Simulation summary

wurtzite boron arsenide (#186) (at 4 GPa) was studied in PBEsol, where its V/N equals 13.3 Å3/atom. Measurements on BAs (F-43m) at ambient pressure find a volume of 13.63 Å³/atom (diffraction).

Within PBEsol, IrBiTe (#29) is found to have a V/N of 23.1 Å3/atom.

Within SevenNet-l3i5 (machine-learned potential), CuBiO<sub>2</sub> (#12) is found to have a V/N of 17.7 Å3/atom.

Within PBEsol, wurtzite SiGe is found to have a V/N of 21.2 Å3/atom.

Within r2SCAN, Li2CdGeS3Se (Cm) is found to have a V/N of 21.9 Å3/atom.

Co<sub>7</sub>Cu (#225) was studied in PBEsol, where its V/N equals 10.5 Å3/atom.

Within r2SCAN+SOC, TaNbPd<sub>2</sub> (#123) is found to have a V/N of 16.1 Å3/atom.

CaGa<sub>6</sub> (#123) was studied in r2SCAN+SOC, where its V/N equals 19.8 Å3/atom.

Within PBEsol, MgNb<sub>2</sub>Ni<sub>3</sub> (#123) is found to have a V/N of 13.7 Å3/atom.

Within PBEsol, Li4HfS4 (I-42m) is found to have a V/N of 21.5 Å3/atom.

SnSe<sub>2</sub> (tin diselenide) (#4) was studied in HISS, where its V/N equals 33.7 Å3/atom. When SnSe2 (P-3m1) is measured, the volume is 25.74 Å³/atom (diffraction).

Within PET-MAD-S 1.6 (machine-learned potential), Sr2Rh3Zn (R-3m) is found to have a V/N of 19.0 Å3/atom.